First-principles data

According to PBEsol, a neutral S-on-Se antisite in Cd2Zn2S3Se (P3m1) (32-atom cell) has a mean outward shift of the defect site's first shell of neighbours of -0.080 Å and a largest shift of a host atom of 0.136 Å.
At the r2SCAN level, the (11-20) surface of LiAlPI (R3m) (6.3 Å film) (remark: doubtful: it includes the strain energy of another functional's geometry) shows a surface energy of -0.30 J/m2.
At the revPBE+D3(BJ) level, an atomically thin sheet of CuAgI$_{2}$ (P2$_{1}$/m, no. 11) (number of layers: 1) shows an electron affinity of 2.78 eV.
At the HSE06@PBE level, Bi$_{2}$Cs$_{4}$AsCl$_{3}$ (Cm, no. 8) shows a theoretical band gap of 0.53 eV.
According to PET-MAD-S 1.6+D3(BJ) (machine-learned potential), Al$_{3}$Ga$_{3}$InP$_{7}$ (Cm, no. 8) has a shear modulus (Hill average) of 45.79 GPa, a Young's modulus (Hill average) of 115.3 GPa, a Poisson's ratio (Hill average) of 0.259 and a Vickers hardness (empirical estimate) of 6.914 GPa.
According to PBEsol, the (001) surface of RuCoSi2 (P21) (4.6 Å film) has a work function of 4.66 eV.
At the PBE level, a neutral Hf monovacancy (VHf) in Ti$_{2}$ZrHfN$_{4}$ (R-3m, no. 166) (32-atom supercell) shows a density of states within about 0.4 eV of the Fermi level of 0.365 states/eV per atom.
At the PBE level, ordered Ta$_{0.5}$Nb$_{0.5}$P (Pc, no. 7) (remark: doubtful: it includes the strain energy of another functional's geometry) shows an energy of formation of -1.00 eV/atom.
At the HSE06@PBE level, a NbLiS$_{3}$(11-20) slab (R3c, no. 161) (9.5 Å thick) shows a theoretical band gap of 2.34 eV.
At the r2SCAN+rVV10 level, a neutral S monovacancy (VS) (next to 3 Sn) in ReSnS$_{4}$ (P-6m2, no. 187) (24-atom supercell) shows a density of states within about 0.4 eV of the Fermi level of 0.443 states/eV per atom.
At the SCAN level, a sheet of BiSbTeSe2 (remark: doubtful: it includes the strain energy of another functional's geometry) shows an energy of mixing from BiSbTe3 and BiSbSe3 as such sheets of 17.17 meV/atom.
At the PET-OMAD-S+D3(BJ) (machine-learned potential) level, an atomically thin sheet of ordered W$_{0.5}$Mo$_{0.5}$S$_{2}$ (Pmma, no. 51) (number of layers: 1) shows an energy of formation of -0.90 eV/atom.
At the r2SCAN level, titania(B) (C2/m, no. 12) shows a volume of 12.0 Å³/atom. In experiments on TiO2 (P42/mnm), the volume is 10.40 Å³/atom (diffraction).
According to PBE, the (100) surface of Ir2B3 (C2/m) (20.9 Å film) has a mean distance to the nearest neighbour of 1.988 Å, a distance between the film's outermost nuclei of 19.49 Å and a shortest distance between two atoms of 1.732 Å.
According to r2SCAN, WNbSi$_{4}$ (P-1, no. 2) has a density of states within about 0.4 eV of the Fermi level of 0.243 states/eV per atom, a shear modulus (Hill average) of 172.4 GPa, a Young's modulus (Hill average) of 403.7 GPa, a Poisson's ratio (Hill average) of 0.171, a longitudinal speed of sound in a polycrystal of 7.514 km/s and a transverse speed of sound in a polycrystal of 4.734 km/s.
According to r2SCAN, TlPbI3 (Cmcm) has a theoretical band gap of 2.52 eV. As measured, it has a band gap of 2.25 eV (single crystal).
According to PBEsol+D3(BJ), a neutral Ge monovacancy (VGe) in ordered Sn$_{0.5}$Ge$_{0.5}$O$_{2}$ (Pnc2, no. 30) (24-atom supercell) has a net spin moment of the cell of 4 μB and a largest spin moment on one atom of 0.392 μB.
According to LAK, a rutile-type silicon dioxide(100) slab (12.6 Å thick) has an electron affinity of 3.39 eV. In experiments on SiO2 (amorphous), the electron affinity is 0.9 eV (300 K, approximate).
At the PBE level, an Al$_{3}$As$_{2}$Sb(11-20) slab (P3m1, no. 156) (4.1 Å thick) shows an electron affinity of 3.71 eV.
At the PBE level, a CdAg$_{2}$(001) slab (Immm, no. 71) (9.0 Å thick) shows a surface energy of 0.83 J/m2.
According to PBE, an orthorhombic zinc germanium dinitride(100) slab (5.5 Å thick) has an ionization energy of 5.61 eV.
According to PBE+D3(BJ), an atomically thin sheet of HfVS$_{4}$ (P2/m, no. 10) (number of layers: 1) has an energy of formation of -1.16 eV/atom.
According to PBEsol, a w-aluminium nitride(10-10) slab (10.8 Å thick) has a mean distance to the nearest neighbour of 1.845 Å, a distance between the film's outermost nuclei of 8.938 Å and a shortest distance between two atoms of 1.775 Å.
According to PBE, a B20 cobalt monosilicide(001) slab (P2$_{1}$3, no. 198) (6.6 Å thick) has a work function of 4.45 eV. In the lab, CoSi (P213) shows a work function of 4.87 eV (polycrystal).
According to LDA, neutral interstitial Cu (Cu$_{i}$) in AlGa$_{3}$In$_{4}$N$_{8}$ (Cm, no. 8) (32-atom supercell, referenced to the pure elements) (remark: doubtful: it includes the strain energy of another functional's geometry) has a defect formation energy of 3.34 eV.
According to PBEsol, a neutral Sb monovacancy (VSb) in anti-La2O3-type Mg$_{3}$Sb$_{2}$ (30-atom supercell) (remark: doubtful) has a net spin moment of the cell of 0.000 μB and a largest spin moment on one atom of 0.000 μB.
At the LDA level, Ge substituting for P (site 5 of 5) in Ga6P5As (P3m1) (5% Ge) (remark: doubtful) shows a net spin moment of the cell of 0.002 μB and a largest spin moment on one atom of 0.000 μB.
According to PBE, neutral antisite Si on the Ge sublattice (SiGe) in GeSi$_{2}$ (P-3m1, no. 164) (Si-rich limit, 24-atom supercell under +1% (0001) biaxial strain ({111} of the parent cubic lattice)) (remark: doubtful: it includes the strain energy of another functional's geometry) has a defect formation energy of 0.01 eV.
At the HSE06@PBE level, a Te$_{5}$Se(100) slab (C2, no. 5) (11.7 Å thick) shows an electron affinity of 4.43 eV.
According to PET-OMAD-S+D3(BJ) (machine-learned potential), ordered In$_{0.5}$Ga$_{0.5}$S (R3m, no. 160) has an energy of formation of -0.63 eV/atom.
According to PBE, a (11-20) thin film of NbTaC (~9 Å thick, outermost Ta replaced by W) has a work function of 3.74 eV.
At the PBEsol level, an Al$_{3}$Ir(010) slab (C2/m, no. 12) (4.4 Å thick) shows a work function of 4.56 eV.